| Crystal | Space group | Functional | Result | measured |
|---|---|---|---|---|
| Ca2P2Se6 | No. 14 | hybrid DFT (HSE06) | theoretical bandgap energy 3.14 eV | - |
| BaB2Se4 | No. 97 | DFT (r2SCAN) | volume 24.9 Å³/atom | - |
| Sr2AgPI2 | No. 194 | r2SCAN+rVV10 with independent particles and HSE06's gap, where absorption reaches 1 per μm | optical absorption edge taken at α = 1 μm⁻¹ 1.70 eV | - |
| In2Pb4Sn | No. 166 | r2SCAN+rVV10 | volume 28.7 Å³/atom | - |
| Ba2CaBr6 | No. 189 | r2SCAN+rVV10 | theoretical bandgap energy 3.80 eV | - |
| Y2WO6 | P2/c | hybrid DFT (HSE06) | volume 12.4 Å³/atom | Y2WO6 (P212121): volume 12.98 Å³/atom (diffraction) |
| BaSiTeO6 | No. 149 | DFT (r2SCAN) | theoretical bandgap energy 4.19 eV | - |
| Li2TiZn3 | No. 123 | linear response in PBEsol | EPC constant λ 0.43 | - |
| La5ThAl2 | No. 38 | DFT-PBEsol | ρ(300 K) 241.6 μΩ·cm | - |
| Ge2Cl3F | No. 8 | r2SCAN+rVV10 | total magnetic moment per atom 0.00 μB/atom | - |
| CaIn7Sn | No. 156 | DFT (r2SCAN) | solar-weighted absorptance of a planar surface 17 %; negative of the ratio of the real to the imaginary part of the permittivity at 633 nm 1.45; power reflection coefficient at 633 nm 84 %; daylight transmittance at a film thickness of 10 nm 14 %; reflectance difference between polarizations at 633 nm 5 points; average interband ε2 from 800 to 2500 nm 98.7 | - |
| Pd2Ga | No. 62 | r2SCAN+rVV10 | crystallographic density Dx 10.85 g/cc; E_compound − E_competing phases -35 meV atom⁻¹; cohesive energy Ec 4.63 eV per atom; N(EF) 0.40 per eV per atom | - |
| potassium sodalite (K4Al3Si3O12Cl) | - | r2SCAN, for one domain at 0 K | magnitude of d33 along [001] 0.0 pC/N | - |
| Na4HgAs2 | No. 166 | r2SCAN+rVV10 | lowest optical phonon frequency ω_opt(Γ) 32 cm^-1; highest zone-centre vibrational frequency including the LO shift 259 cm^-1 | - |
| Cu2BeF6 | No. 62 | DFT-PBEsol | compression modulus 29 GPa | - |
| YNiC | No. 131 | PBEsol, quasi-harmonic to first order | αL (directional mean, 300 K, PBEsol) 6.1 10⁻⁶/K; average αL (PBEsol, 300–1000 K) 7.2 10⁻⁶/K; average Grüneisen parameter at 300 K (PBEsol) 1.13; αV BT (300 K, PBEsol) 2.55 MPa/K | - |